Task: estimate the r2SCAN+rVV10 result for CoC4N2H4Cl2 [Cmmm, #65].
Answer: V/N 11.3 A^3/atom
In experiments on CoC4N2H4Cl2 (Cmmm), the volume is 11.60 Å³/atom (180 K, diffraction).

Task: estimate the r2SCAN+D3(BJ)-ATM result for ordered Sr0.5Ca1.5Ge [Pmc2_1, #26].
Answer: V/N 28.7 A^3/atom

Task: estimate the MACE-MPA-0 (machine-learned potential) result for Ni2Co5Fe [I4/mmm, #139].
Answer: V/N 11.1 A^3/atom

Task: estimate the PET-OMAD-S (machine-learned potential) result for BaMgAu [P-62m].
Answer: V/N 28.3 A^3/atom

Q: What does GGA-PBEsol give for Cu2Ni5Ir [Immm, #71]?
A: The V/N is 11.1 A^3/atom.

Task: estimate the GGA-PBEsol result for ordered Cd0.6Hg0.4S0.4Te0.6 [Cm, #8].
Answer: V/N 30.4 A^3/atom

Q: What does r²SCAN give for ordered In0.75Al0.25P0.75As0.25 [Amm2, #38]?
A: The V/N is 24.9 A^3/atom.

Q: What does HSE12s give for Sc5GeSeS4 [C2/m, #12]?
A: The V/N is 20.2 A^3/atom.

Q: What does r2SCAN+D3(BJ) give for ordered Rb0.5Li0.5Br [Immm, #71]?
A: The V/N is 30.6 A^3/atom.
Measurements on Rb0.5Li0.5Br (Cmcm) find a volume of 31.56 Å³/atom (diffraction).

Q: What does HISS give for ScNiGa2 [Cmcm]?
A: The V/N is 15.2 A^3/atom.
When it is measured, the volume is 15.59 Å³/atom (diffraction).

Q: What does SOGGA give for Mg2Ra2SbPH2 [Pm, #6]?
A: The V/N is 23.6 A^3/atom.

Q: What does GGA-PBEsol give for MnTiLaB2 [F222, #22]?
A: The V/N is 14.7 A^3/atom.

Q: What does MACE-MPA-0 (machine-learned potential) give for InAu2Sb [Pmmn]?
A: The V/N is 23.8 A^3/atom.

Q: What does r2SCAN+D3(BJ) give for Bi2Se3 [P-3m1, #164]?
A: The V/N is 29.5 A^3/atom.
Experiment gives Bi2Se3 (R-3m) a volume of 28.38 Å³/atom (diffraction).

Task: estimate the HSE result for K4Au4SeS7 [Imm2].
Answer: V/N 25.9 A^3/atom

Task: estimate the HSE result for CuPd4 [Fmmm, #69].
Answer: V/N 14.4 A^3/atom

Task: estimate the r²SCAN result for Zn2Sc [P6_3/mmc, #194].
Answer: V/N 16.5 A^3/atom

Q: What does HSE give for CaSr2GeTe4 [P2/m, #10]?
A: The V/N is 33.6 A^3/atom.

Task: estimate the GGA-PBEsol result for Sn2SiSe3S [Cm, #8].
Answer: V/N 27.7 A^3/atom

Q: What does PET-OMat-S (machine-learned potential) give for PrRu2P2 [I4/mmm]?
A: The V/N is 17.0 A^3/atom.

Q: What does GGA-PBEsol give for Ga3Fe5 [Cmmm, #65]?
A: The V/N is 11.8 A^3/atom.

Q: What does GGA-PBEsol give for AlIr6Nb2Si3 [I4mm, #107]?
A: The V/N is 13.9 A^3/atom.

Q: What does r²SCAN give for AgAuLaGe2 [I-4m2, #119]?
A: The V/N is 20.9 A^3/atom.

Task: estimate the GGA-PBEsol result for Hf6Zn7 [R-3m].
Answer: V/N 16.8 A^3/atom

Task: estimate the r²SCAN result for ordered Cd0.2Hg0.8S0.4Se0.6 [I-4m2, #119].
Answer: V/N 28.1 A^3/atom

Q: What does HSE give for CaCsBr3 [Cmcm, #63]?
A: The V/N is 37.1 A^3/atom.

Q: What does SevenNet-l3i5 (machine-learned potential) give for ordered Ba0.5Ca0.5Mn2Bi2 [Pm, #6] (remark: not the ground state; doubtful: it relaxed to a cell whose proportions differ from the given one's by over 8%)?
A: The V/N is 27.5 A^3/atom.

Task: estimate the SevenNet-l3i5 (machine-learned potential) result for ordered Mg0.25Hg0.25Zn0.5Se0.5S0.5 [Cm, #8].
Answer: V/N 24.3 A^3/atom

Task: estimate the r²SCAN result for RuTi3Zr2N6 [C2/m, #12].
Answer: V/N 10.5 A^3/atom

Q: What does rVV10 give for VHfSe3Te [Cm, #8]?
A: The V/N is 25.2 A^3/atom.

Task: estimate the GGA-PBEsol result for RuPtCuAl6 [P4mm].
Answer: V/N 16.8 A^3/atom

Q: What does SevenNet-0 (machine-learned potential) give for Hf2N [Pnnm, #58]?
A: The V/N is 15.4 A^3/atom.